Computed values

formula	symmetry	case	method	result	experimental value
NiCoFe₂B₄	Pm, monoclinic	-	GGA-PBE	magnetic moment 0.2 Bohr magnetons per atom	-
hcp Cd	P63/mmc	+2% biaxial strain in the (0001) plane	AM05	mean atomic volume 21 Å³/atom	unstrained Cd (P63/mmc): volume 21.59 Å³/atom (diffraction)
Al₃Ga₂InN₆	Cm, monoclinic	-	HSE06@PBE	calculated electronic band gap 3.1 eV	-
LiNaS₂	P6̄m2, hexagonal	-	MACE-MPA-0+D3(BJ) (machine-learned potential)	heat of formation -1.0 eV atom⁻¹	-
defect chalcopyrite HgGa2S4	I-4	-	AM05	hole eff. mass (directional harmonic avg.) 0.425 m₀	-
WMnSi₂	Amm2, orthorhombic	-	PET-OMat-S (machine-learned potential)	K_0 199 GPa	-
Al₂AsSb	R3m, rhombohedral	biaxially strained by -0.75% in the (0001) plane	LDA	total energy per atom referenced to zero strain 1.289 meV/atom; average of the two in-plane principal stresses (tension taken as positive) -1.035 GPa	-
bcc Fe	Im-3m	+4.5% biaxial strain in the (111) plane	GGA-PBEsol	length of lattice vector a 2.849 angstrom; theoretical density 8.046 g cm⁻³; avg. NN distance r_NN 2.358 angstrom; min. Fe–1NN distance 2.358 angstrom; distance from Fe to its farthest first-shell neighbor 2.502 angstrom; perpendicular strain ε_⊥ along the (111) normal -2.233 %	unstrained Fe (Im-3m): density 7.9 g/cm³ (99.95% pure); unstrained Fe (bcc, Im-3m): a = 2.866 Å (polycrystal, 298 K, high-purity vacuum-melted iron)